First-principles data

GdAu2 [Fddd, no. 70]; r2SCAN; magnetic moment per atom 2.46 μ_B/atom
FeInF6 [Imma, no. 74]; r2SCAN+U; atomic volume 19.4 Å³ per atom
BeV2O4 [Pnma]; r2SCAN; formation energy per atom -2.72 eV per atom
RbSbSe2 [R-3m, no. 166]; r2SCAN; calculated minimum direct energy gap 1.38 eV
Sr3Ga2N4 [Pnna, no. 52]; HSE06; calculated bandgap 2.78 eV
chalcopyrite AgGaS2 [I-42d]; PBE; magnetic moment per atom 0.00 μ_B/atom
YCuGa [Pnma]; r2SCAN; calculated density 6.54 g cm⁻³; ΔE vs. competing phases -37 meV atom⁻¹; cohesion energy 4.20 eV per atom; electronic DOS g(E_F) 0.51 per eV per atom
CePdIn [P-62m]; PBE; atomic volume 23.3 Å³ per atom [observed: volume = 22.95 Å³/atom (293 K, diffraction)]
Rb2SbBrCl4 [I4mm, no. 107]; DD-RSH-CAM with spin-orbit coupling; calculated bandgap 5.42 eV
Ca5Pt3Au2 [Cmcm]; r2SCAN; formation energy per atom -0.94 eV per atom
CeRu2Al [Fm-3m]; r2SCAN; calculated bandgap 0.00 eV
Sc2PtAl3 [R-3m]; r2SCAN; magnetic moment per atom 0.00 μ_B/atom
Ba3MgTiSiO8 [Cm, no. 8]; r2SCANh; magnetic moment per atom 0.00 μ_B/atom
Mn(OH)Cl [Pnma, no. 62]; r2SCAN+U+rVV10; calculated minimum direct energy gap 3.81 eV
Cs2CoO2 [Cc, no. 9]; a learned potential, on a structure that the potential relaxed and DFT didn't; MLIP-relaxed volume (no DFT relaxation) 23.55 Å³ per atom; formation energy from a machine-learning potential on its own relaxed structure without DFT relaxation -1.340 eV per atom; ΔE_MLIP vs. competing phases (MLIP-relaxed, not DFT-relaxed) 32 meV atom⁻¹
MnRuBr6 [C2]; r2SCAN+U+rVV10; magnetic moment per atom 0.00 μ_B/atom
KNbW2Se6 [P-62m, no. 189]; HSE06; calculated minimum direct energy gap 1.59 eV
Ba2InBS5 [Pmc21, no. 26]; r2SCAN; calculated minimum direct energy gap 2.32 eV
KCoMn2O6 [P63/mcm, no. 193]; r2SCAN; formation energy per atom -1.93 eV per atom
K2LiCoCl6 [Fm-3m]; r2SCAN+rVV10; formation energy per atom -1.71 eV per atom
CsNiPdF5 [Imma, no. 74]; r2SCAN+rVV10; atomic volume 15.6 Å³ per atom
Ni4UO8 [C2/m, no. 12]; r2SCAN+U; atomic volume 11.6 Å³ per atom
MnRu2S6 [Pnnm]; r2SCAN; largest atomic magnetic moment 1.24 μ_B; saturation magnetization 0.00 T; lowest energy among non-FM spin configurations, referenced to FM -6.6 meV per magnetic atom
SO3I2Cl [C2/m, no. 12]; HSE06+D3; calculated bandgap 1.11 eV